Computed values

Task: estimate the PET-OMAD-S+D3(BJ) (machine-learned potential) result for C5 Hf2 Si3 (space group P3m1).
Answer: energy of formation -0.10 eV/atom

Q: What does DFT (PBE) give for ScVH2 (space group Pmmm)?
A: The density of states within about 0.2 eV of the Fermi level is 0.552 states/eV per atom and the mean Fermi velocity is 2.584 10⁵ m/s.

In experiments on BAs (F-43m), the volume is 13.63 Å³/atom (diffraction).
Q: What does PBE+D3 give for cubic boron arsenide?
A: The volume is 13.7 Å³/atom.

Q: What does PBE+D3(BJ) give for HgCuBr2 (space group P-4m2)?
A: The density of states within about 0.2 eV of the Fermi level is 0.617 states/eV per atom and the mean Fermi velocity is 2.418 10⁵ m/s.

Q: What does DFT (PBEsol) give for Li2PBiO6 (space group R3)?
A: The energy of formation is -1.71 eV/atom.

Q: What does revPBE give for Ge1 W2 (space group I4/mmm)?
A: The density of states within about 0.2 eV of the Fermi level is 0.843 states/eV per atom and the mean Fermi velocity is 3.989 10⁵ m/s.

Q: What does r2SCAN meta-GGA give for Ge1 O6 Si2 (space group C222) (+0.5% uniaxial strain along [001]) (remark: doubtful)?
A: The hole mass (harmonic mean over directions) is 2.881 m_e.

Q: What does DFT (PBEsol) give for Hf1 O6 Sn1 Zn2 (space group R3) (+2.4% biaxial strain in the (11-20) plane)?
A: The volume is 11.7 Å³/atom.

Q: What does DFT (PBEsol) give for Nb2 Se5 (space group P2/m)?
A: The energy of formation is -0.39 eV/atom.

Task: estimate the DFT (PBEsol) result for pyrite-type palladium diarsenide.
Answer: density of states within about 0.4 eV of the Fermi level 0.265 states/eV per atom

Q: What does PBE+D3(BJ) give for zinc blende gallium antimonide (space group F-43m)?
A: The volume is 28.8 Å³/atom.

Q: What does DFT (PBEsol) give for C1 Si6 (space group R3m) (-2.25% uniaxial strain along [11-20])?
A: The lattice constant a is 3.621 Å, the lattice constant c is 63.60 Å, the density is 2.529 g/cm³, the mean distance to the nearest neighbour is 2.145 Å, the shortest distance from Si to its first shell of neighbours is 1.909 Å and the longest distance from Si to its first shell of neighbours is 2.342 Å.

Task: estimate the HSE06 hybrid DFT result for Cu2 Na2 O6 Te1 (space group C2/m) (+1.5% uniaxial strain along [001]).
Answer: calculated smallest direct gap 3.790 eV and largest spin moment on one atom 0.734 μB

Task: estimate the DFT (PBEsol) result for CoRu (space group R-3m) (remark: not the ground state).
Answer: mean Fermi velocity 4.052 10⁵ m/s and largest spin moment on one atom 0.920 μB

Task: estimate the PBE+D3(BJ) result for Sc2CuS3Se (space group P-6m2).
Answer: net moment 0.05 μB/atom

Task: estimate the DFT (PBEsol) result for ordered Hg0.5Zn0.5S (space group Cm) (-1.5% uniaxial strain along [010]).
Answer: calculated band gap 0.42 eV